First-principles data

ScBO3 (space group R32)
functional: GGA-PBE
volume per atom: 10.4 Å3/atom
experiment: ScBO3 (R-3c): volume 9.93 Å³/atom (diffraction)

Ca3WO6 (space group P21/c)
functional: r²SCAN+U
volume per atom: 12.8 Å3/atom
experiment: volume 12.91 Å³/atom (diffraction)

Ba2EuO3 (space group Cmcm)
functional: r²SCAN+rVV10
volume per atom: 18.7 Å3/atom

CaMn2Sb2 (space group I41md)
functional: r²SCAN
volume per atom: 26.3 Å3/atom

Ra2GaSbO6 (space group Fm-3m)
functional: r²SCAN
net magnetization: 0.00 Bohr magnetons per atom

BaZn(CO3)2 (space group P63/m)
functional: r²SCAN
formation enthalpy: -1.99 eV/atom

Fe(OH)Cl (space group Pc)
functional: r²SCAN+rVV10
maximum local moment m_max: 3.37 μ_B
saturation magnetization: 0.00 T
energetic preference for ferromagnetism over the lowest-lying alternative ordering: -2 meV per magnetic atom

CsCd2Se3 (space group P21)
functional: r²SCAN+rVV10
formation enthalpy: -0.86 eV/atom

Hg6I5Cl (space group P3m1)
functional: HSE
computed electronic band gap: 1.54 eV

RbInH (space group R-3m)
functional: HSE
net magnetization: 0.00 Bohr magnetons per atom

CrAsO4 (space group I41md)
functional: PBE+U
altermagnetic (AM) stabilisation energy ΔE = min(E_non-AM) − min(EAM): 2.9 meV per magnetic atom
average AM spin splitting: 0.083 eV
largest altermagnetic splitting between spin-up and spin-down bands: 0.51 eV

ScMg2H7 (space group I4/mmm)
functional: r²SCAN
formation enthalpy: -0.32 eV/atom

EuGaPO4 (space group P21/m)
functional: r²SCAN
computed electronic band gap: 0.31 eV

rock-salt SnS (space group Fm-3m), compare: structure
functional: PBEsol against the same structure
PBEsol total energy minus that of the lower structure in the attempt's report: 42 meV atom⁻¹

CsMnTe2 (space group I-4m2), compare: mixture
functional: GGA-PBE
DFT-PBE atomic volume: 37.93 Å3/atom
energy of formation calculated with the PBE functional: -0.463 eV/atom
highest PBE-calculated magnetic moment on any atom: 3.84 μ_B

BaIr4B4 (space group P42/n)
functional: GGA-PBE
formation enthalpy: -0.39 eV/atom

AlPO4 (space group C2)
functional: r²SCAN
ion-clamped dielectric constant (r²SCAN): 1.66
experiment: AlPO4 (P3221): electronic permittivity 2.32 (in the basal plane, optical value quoted from Weber's handbook)

RbLi2Sb (space group Fm-3m)
functional: r²SCAN
formation enthalpy: -0.54 eV/atom

rock-salt CsH
functional: HSE
computed electronic band gap: 3.22 eV
experiment: band gap 4.4 eV (at zero pressure)

Tl2SeCl4 (space group P4/mmm)
functional: a fit to the RPA's screening (on r²SCAN's bands)
screening parameter: 1.18 Å⁻¹

NbMoI8 (space group Ccc2)
functional: r²SCAN+rVV10
formation enthalpy: -0.42 eV/atom

MnRu2Te (space group Fm-3m)
functional: r²SCAN
formation enthalpy: 0.00 eV/atom

Tl2SnS3 (space group P21/m)
functional: G₀W₀@r²SCAN (with r²SCAN's spin-orbit coupling added)
computed direct QP gap (G₀W₀+SOC): 1.35 eV
smallest vertical gap minus band gap by single-shot GW including spin-orbit effects: 0.06 eV

MnV3O6 (space group P1), start: HSE06
functional: spin-polarised G₀W₀@HSE06
energy of the lowest unoccupied d state relative to the CBM (G0W0 on HSE06): 0.00 eV